La5Zn2Sn (I4/mcm): calculated and measured properties

Lattice constant a: calculated: DFT (r2SCAN) 8.617 Å | expt.: 8.328 Å (293 K, diffraction)
Lattice constant c: calculated: DFT (r2SCAN) 13.26 Å | expt.: 14.334 Å (293 K, diffraction)
Volume: calculated: DFT (r2SCAN) 30.77 Å³/atom; PET-OMat-S (machine-learned potential) 30.79 Å³/atom; r2SCAN+D3(BJ)+SOC 30.02 Å³/atom; DFT (PBEsol) 28.97 Å³/atom | expt.: 31.06 Å³/atom (293 K, diffraction)